MgLi$_2$SiSe$_4$ (Pmn2$_1$, orthorhombic) by HSE06 → calculated energy gap 3.48 eV
GaBaN (Cmcm, orthorhombic) by r2SCANh → calculated energy gap 0.00 eV
AgCuHgSnSe4 (I-4) by r2SCANh → calculated energy gap 0.33 eV
Ga7Ru(BF4)8 (P1) by r2SCAN0 → calculated energy gap 4.06 eV
bismuth orthoborate (P2$_1$/c, monoclinic) by an optimally tuned hybrid with spin-orbit coupling → calculated energy gap 4.67 eV
Zn(NH$_3$)CO$_3$ (Pna2$_1$, orthorhombic) by HSE06 → calculated energy gap 5.80 eV
Y₂MnIr₃ (P6₃/mmc) by r2SCAN → calculated energy gap 0.00 eV
trinickel boride (Pnma, orthorhombic) by r2SCAN → calculated energy gap 0.00 eV [measured: band gap 0 eV (a metal, no gap)]
IrCd (Pm-3m) by r2SCAN → calculated energy gap 0.00 eV
CeBr$_2$ (P6$_3$/mmc, hexagonal) by HSE06 → calculated energy gap 1.10 eV
Bi$_2$Ca$_3$Ge$_3$O$_{12}$ (P2$_1$/m, monoclinic) by HSE06 → calculated energy gap 4.28 eV
Ti4CN2 (Cmcm) by r2SCAN+rVV10 → calculated energy gap 0.00 eV
Co$_5$BiCa$_{24}$O$_{36}$ (P-3, trigonal) by r2SCAN+U → calculated energy gap 1.63 eV
monoclinic yttrium niobate by HSE06 → calculated energy gap 5.28 eV [measured: band gap 4.55 eV (monoclinic fergusonite, powder, UV-vis diffuse reflectance)]
Cr$_3$Al$_{24}$Ca$_{16}$TeO$_{64}$ (I-4, tetragonal) by HSE06 → calculated energy gap 4.15 eV
K3Bi2I6Br3 (P21/c) by HSE06 → calculated energy gap 3.21 eV
Ba5Ta4O15 (P-3m1) by DD-r2SCANH with spin-orbit coupling → calculated energy gap 5.31 eV [measured: band gap 3.9 eV (layered perovskite type, powder)]
ZrSr$_{16}$Ge$_{15}$O$_{48}$ (Fm-3m, cubic) by r2SCANh → calculated energy gap 2.44 eV
LiMoO$_6$As (Pna2$_1$, orthorhombic) by HSE06 → calculated energy gap 4.10 eV
ordered GaSb$_{0.75}$As$_{0.25}$ (I-42m, tetragonal) by r2SCANh → calculated energy gap 0.92 eV [measured: GaSb0.75As0.25 (alloy, F-43m): band gap 0.68 eV (polycrystal, 300 K, optical)]
Ag$_2$SiS$_3$ (Cmc2$_1$, orthorhombic) by DD-RSH-CAM with spin-orbit coupling → calculated energy gap 2.85 eV
Bi$_9$LiSi$_6$O$_{26}$ (P3, trigonal) by DD-r2SCANH with spin-orbit coupling → calculated energy gap 4.60 eV
ZnErAsSe (P4/nmm, tetragonal) by HSE06 (remark: 4f levels left out) → calculated energy gap 0.00 eV
Sn$_2$Pd$_2$Ca$_3$ (Pbcm, orthorhombic) by r2SCANh → calculated energy gap 0.00 eV